Compound  Space group  Case  Theory  Remark  Result  observed
NaSrSbCl6  P312  -  r2SCAN  without LO-TO splitting  highest optical phonon frequency at Γ 241 1/cm  -
ZnTiN2  I4_1/amd  -  r2SCAN  -  calculated band gap Eg 0.00 eV  -
PtNi2Ge4  R-3m  biaxially strained by -2.4% in the (0001) plane  r2SCAN  -  length of lattice vector a 3.725 Å; c 25.79 Å; ρ_calc 9.690 g cm⁻³; average nearest-neighbour interatomic distance 2.411 Å; min. Pt–1NN distance 2.561 Å; maximum first-shell Pt–neighbour separation r_max 2.595 Å  -
Ge9Sn  I-4  -  HSE06  -  calculated band gap Eg 0.56 eV  Ge0.9Sn0.1 (alloy, Fd-3m): smallest direct gap 0.53 eV (film, 59 nm, 82 K, photovoltage spectroscopy)
TiRuSi  Pnma  +2% uniaxial deformation along [010]  LDA  doubtful: the average over energy may be far from the value at the Fermi level itself, and can even change the other way  density of states within about 0.4 eV of the Fermi energy 0.571 states/eV per atom  -
Na2OsCl6  R-3  -  HSE12s  doubtful  calculated band gap Eg 1.84 eV  -
MgBeCd4Se6  P3m1  -  SevenNet-0 (machine-learned potential)  -  elastic modulus C44 10.81 GPa; ν (Hill average) 0.377; longitudinal sound velocity vl (polycrystalline) 3.539 km/s; transverse sound velocity vt of the polycrystalline aggregate 1.575 km/s; elastic-constant Debye temperature TD 175.8 K  -
AgCa2AlTe4  I-42m  -  r2SCAN  -  ρ_calc 4.042 g cm⁻³; average nearest-neighbour interatomic distance 2.769 Å; length of lattice vector a 6.643 Å; c 13.51 Å; mean bond length between the Ca site and its 4 nearest neighbours 3.042 Å  -
beta-AgGaO2  -  (100)-plane biaxial strain: +1%, cell clamped out of plane  r2SCAN  -  median optical transition energy 6.569 eV; elastic strain energy 2.075 meV/atom; average of the two in-plane principal stresses (tension taken as positive) 2.705 GPa  -
Ag2ClI  P3m1  -  GFN1-xTB (tight binding)  -  frequency of the lowest Γ-point optical mode (negative values denote imaginary frequencies) 28.22 1/cm  -
Sr2AgMg  P2_1/m  -  r2SCAN  -  incompressibility 23 GPa  -
Ca3MgMo4O16  C2  -  PBEsol  -  formation enthalpy -2.52 eV atom⁻¹  -
RhCu2Al3  P-3m1  -  r2SCAN  -  density of states within about 0.2 eV of the Fermi energy 0.218 states/eV per atom; Voigt–Reuss–Hill shear modulus 70.56 GPa; VRH-averaged elastic modulus E 184.8 GPa; elastic modulus C11 286.6 GPa; elastic modulus C12 118.3 GPa; elastic modulus C13 81.23 GPa  -
CdHfO3  R-3  under 6 GPa pressure  HSEsol  -  calculated Eg^dir 4.867 eV  -
HfZr2VN4  C2  -  PBEsol  -  net spin moment 0.14 μB per atom  -
FeGa3  P4_2/mnm  -  PBEsol  -  calculated Eg^dir 0.612 eV  -